With r2SCAN, we obtain for CdScAsSe [R3m] a lowest ω_opt(Γ) (< 0 if imaginary) of 38.71 cm⁻¹, a mean clamped-ion dielectric constant of 7.094, an orientationally averaged refractive index in the long-wavelength limit of 2.663 and a ne − no of 0.133. Calculations on cubic GaCa3O [Pm-3m] with PET-OMAD-S (machine-learned potential) (remark: without LO-TO splitting) yield a maximum zone-center phonon frequency (no LO-TO splitting) of 289 cm⁻¹. Calculations on tetragonal InNaSe2 [I-42d] (on the lattice of NaGaSe2) with HSE06 yield a calculated band gap Eg of 2.57 eV. With HSE06+D3(BJ), we obtain for ZrMoS2SeTe [P1] (remark: doubtful: it includes the strain energy of another functional's geometry) a mixing energy relative to Mo2S2SeTe and Zr2S2SeTe in the Cm structure of 95.48 meV atom⁻¹. Calculations on CuAg2C3N3Se2S [Cm] with r2SCAN+D4 yield a CBM effective mass of 0.53 m0. With LDA, we obtain for orthorhombic OsK2O2Br2Cl2 [Fmmm] a mean clamped-ion dielectric constant of 3.800 and an orientationally averaged refractive index in the long-wavelength limit of 1.949. Calculations on monoclinic ordered In0.8Al0.2Sb0.6P0.4 [Cm] with PBEsol yield a lowest ω_opt(Γ) (< 0 if imaginary) of 37.21 cm⁻¹. Calculations on rhombohedral ordered CdS0.2Se0.2Te0.6 [R3m] (-1.6% uniaxial strain along [0001]) with PBEsol yield a lowest ω_opt(Γ) (< 0 if imaginary) of 20.33 cm⁻¹. Calculations on trigonal ZrLiSe2 [P-3m1] (+1.5% uniaxial strain along [0001]) with HSE06 yield a cell volume per atom of 20.1 Å^3/atom. With r2SCAN+D3(BJ), we obtain for CdI2-type silicon(IV) sulfide (+1.5% biaxial strain in the (0001) plane) a lowest ω_opt(Γ) (< 0 if imaginary) of 239.5 cm⁻¹. Calculations on tetragonal CuKC2 [P4/mmm] with vdW-DF3-opt2 yield a formation energy per atom of 0.26 eV per atom. With HSE06, we obtain for hexagonal BeO (beryllia) [P6_3/m] a calculated direct band gap of 8.313 eV. Experiment gives BeO (P63mc) a band gap of 10.6 eV. Calculations on B2 PdCu [Pm-3m] with PBEsol yield a near-Fermi-level density of states (DOS, window half-width ≈ 0.4 eV) of 1.167 states/eV per atom. Calculations on Ti4AlN2S [P-6m2] with r2SCAN yield a bulk resistivity at room temperature of 34.5 uOhm cm. Calculations on rhombohedral ordered Cd0.25Zn0.75Se0.5Te0.5 [R3m] (+2.25% uniaxial strain along [11-20]) with PBEsol (remark: without LO-TO splitting) yield a maximum zone-center phonon frequency (no LO-TO splitting) of 221 cm⁻¹. With PBEsol, we obtain for cubic AuLaNaSb [F-43m] (remark: without LO-TO splitting) a maximum zone-center phonon frequency (no LO-TO splitting) of 167 cm⁻¹. Calculations on monoclinic AlAgSe2O8 [C2/m] with r2SCAN yield a cell volume per atom of 12.9 Å^3/atom. Calculations on monoclinic Pd3CaSr2Si6 [C2/m] with SevenNet-0 (machine-learned potential) yield a cell volume per atom of 20.4 Å^3/atom. With PET-OMAD-S (machine-learned potential), we obtain for BaCa3Zn4Ge4 [C2/m] (-0.8% uniaxial strain along [001]) (remark: without LO-TO splitting) a maximum zone-center phonon frequency (no LO-TO splitting) of 239 cm⁻¹. With HSE06+D3, we obtain for rhombohedral molybdenum(IV) sulfide (+2% uniaxial strain along [1-100], other dimensions held) an average nearest-neighbor distance ⟨dNN⟩ of 2.384 Å, a shortest center-to-vertex distance in the Mo coordination polyhedron of 2.384 Å and a longest center-to-vertex distance in the Mo coordination polyhedron of 2.398 Å. Calculations on ZrCu2In [Fm-3m] with PBEsol yield a cell volume per atom of 16.0 Å^3/atom. In experiments on it, the volume is 16.15 Å³/atom (diffraction). Calculations on Sr2ZnO2Br2 [C2/m] (+1% biaxial strain in the (100) plane, other dimensions held) with r2SCAN+D3(BJ)-ATM yield a mean clamped-ion dielectric constant of 3.465 and an orientationally averaged refractive index in the long-wavelength limit of 1.861. With PBEsol, we obtain for tetragonal CdNa2I4 [I-42m] (remark: without LO-TO splitting) a maximum zone-center phonon frequency (no LO-TO splitting) of 154 cm⁻¹. With RPA@r2SCAN, we obtain for cubic CaMgSi (calcium magnesium silicide) [F-43m] a formation energy per atom of -0.38 eV per atom. Calculations on EuGe2-type barium silicide (at 2 GPa) with r2SCAN yield a volumetric strain of -3.493 %. With PBEsol, we obtain for tetragonal ZnAuZr2 [P4mm] a near-Fermi-level density of states (DOS, window half-width ≈ 0.2 eV) of 0.404 states/eV per atom, a mean carrier speed at the Fermi energy of 4.853 10⁵ m/s, a Voigt–Reuss–Hill shear modulus of 43.03 GPa, a Young's modulus (Voigt–Reuss–Hill average) of 116.1 GPa, a C11 of 159.5 GPa and a C12 of 109.7 GPa. With rVV10, we obtain for monoclinic Sc3AsS2Se4 [Cm] a cell volume per atom of 23.4 Å^3/atom. With rev-vdW-DF2, we obtain for BaCu2TiO3Se [P1] (remark: doubtful) a CBM effective mass of 1.89 m0. Calculations on In2GaAl2P3Sb2 [Cm] with PBEsol yield a formation energy per atom of -0.24 eV per atom. With HSE06, we obtain for tetragonal Ag2CoPd3 [P4/mmm] a near-Fermi-level density of states (DOS, window half-width ≈ 0.4 eV) of 0.408 states/eV per atom, a spin polarization around the Fermi energy of -44.61 % and a maximum local spin moment of 2.442 μB. Calculations on rhombohedral ordered PbS0.2Te0.8 [R3m] with LDA yield a formation energy per atom of -0.17 eV per atom. With PET-OMAD-S (machine-learned potential), we obtain for chalcopyrite BeSiAs2 [I-42d] a cell volume per atom of 18.8 Å^3/atom.